BaO3Sb (space group R-3) by SevenNet-0 (machine-learned potential) -> lowest Γ-point phonon frequency excluding acoustic modes (imaginary reported as negative) 44.14 cm^-1
AlAsGa3Sb3 (space group P3m1), uniaxial [11-20] strain of -3%, laterally clamped by r2SCAN+SOC -> D(E) averaged from about 0.2 eV below to about 0.2 eV above E_F 0.017 states/eV per atom, energy relative to the unstrained structure 8.654 meV per atom, uniaxial stress σ (positive in tension) -3.461 GPa
As4SSeTe4 (space group P2/m) by LDA (remark: doubtful) -> hole eff. mass (directional harmonic avg.) 0.224 m₀
CuNaS (space group P-6m2) by SG4 -> bulk elastic modulus 52 GPa
Hg5S2SeTe2 (space group R3m) by PBEsol -> elastic stiffness coefficient c44 11.95 GPa, Poisson's ratio (Hill) 0.368, longitudinal acoustic velocity (polycrystalline average) 2.917 km s⁻¹, polycrystalline transverse sound velocity 1.332 km s⁻¹, Debye temperature from elastic wave velocities 144.5 K
AgAuO2 (space group Pmna) by HSE12s+SOC -> computed E_g (direct) 2.413 eV
AsTiV (space group P4/nmm) by LDA -> D(E) averaged from about 0.2 eV below to about 0.2 eV above E_F 0.647 states/eV per atom
GeW3 (space group P4/mmm), same cell size and shape as V3Ge by HSE06 -> computed E_gap 0.00 eV
SY2 (space group P4/nmm) by HSE06 -> computed E_gap 0.00 eV
FePd3 (space group I4/mmm) by RPA@PBEsol (remark: doubtful: it includes the strain energy of another functional's geometry) -> formation energy per atom -0.19 eV atom⁻¹; vs measured: FePd3 (Pm-3m): formation enthalpy = -63.99 kJ/mol (high-temperature direct synthesis calorimetry)
NiAs-type MgTe (space group P63/mmc), +0.5% biaxial strain in the (0001) plane by r2SCAN+D3(BJ)-ATM -> static k value 17.7; vs measured: unstrained MgTe (β, wurtzite, P63mc): static permittivity = 6.1
Ge7S5SeTe (space group R3m) by HSE06 -> m_e* 0.27 m₀
AlPt6Ta (space group P4/mmm) by r2SCAN+D3(BJ) -> formation energy per atom -0.77 eV atom⁻¹
C6Ta4TiV (space group P-3m1) by r2SCAN -> formation energy per atom -0.77 eV atom⁻¹
Sc2S3 (scandium sesquisulfide) (space group R-3), pressurized to 0.5 GPa by r2SCAN -> a 6.410 Å, unit-cell edge length c 18.20 Å, ρ 2.863 g/cm3, ⟨d_NN⟩ 2.544 Å, minimum first-shell coordination distance d_min of S 2.536 Å, longest center-to-vertex distance in the S coordination polyhedron 2.640 Å; vs measured: Sc2S3 (orthorhombic, Fddd) at ambient pressure: density = 2.91 g/cm³ (298 K)
TaPt2 (space group Immm), at 6 GPa by EAM (force field) (remark: doubtful: it relaxed to a cell whose proportions differ from the given one's by over 8%) -> volume per atom 15.8 Å^3/atom; vs measured: TaPt2 (Cmcm) at ambient pressure: volume = 15.90 Å³/atom (diffraction)